ordered Hf0.5Zr0.5S1.5Se0.5 (space group Pm) (+2% strain applied along the [001] axis) was studied in r2SCAN+D3(BJ) (remark: without LO-TO splitting), where its highest phonon wavenumber at q = 0 (without LO–TO splitting) equals 317 1/cm. Within AM05, GaAsTe2 (space group R-3m) is found to have a cell volume per atom of 25.3 Å³/atom. Within DFT (PBEsol), TiVInC (space group P-6m2) is found to have a ΔHf of -0.59 eV atom⁻¹. HfZrCS (space group R3m) was studied in DFT (PBEsol), where its K0 equals 185 GPa. Within DFT (PBEsol), Pt2Au3 (space group R-3m) is found to have a cell volume per atom of 16.1 Å³/atom. Experimentally, YSi (orthorhombic Cmcm) has a = 4.26, b = 10.53, c = 3.83 Å (300 K, powder XRD, on the paper's own axes). Experimentally, unstrained YSi (BCr type, Cmcm) has a density of 4.54 g/cm³. CrB-type YSi (space group Cmcm) (-4.5% uniaxial strain along [010]) was studied in r2SCAN meta-GGA, where its unit-cell edge length a equals 4.337 Å, its cell parameter along the b axis equals 10.09 Å, its c equals 3.848 Å, its volumetric mass density equals 4.615 g cm⁻³, its mean nearest-neighbor separation equals 2.667 Å and its minimum first-shell distance around Y equals 2.865 Å. Within HSE06 hybrid DFT, W2Se2STe (space group Cm) is found to have a computed energy gap of 1.01 eV. kotulskite (PdTe) (space group P63/mmc) (-1.2% biaxial strain in the (10-10) plane) was studied in r2SCAN meta-GGA, where its N(E) within ~0.2 eV of EF equals 0.505 states/eV per atom, its average vF equals 5.811 10⁵ m/s, its direction-averaged Drude plasma frequency equals 5.699 eV, its direction-averaged ρλ equals 11.28 10⁻¹⁶ Ω m², its E(ε) − E(0) equals 1.910 meV per atom and its mean in-plane stress σ∥ (positive = tensile) equals -1.242 GPa.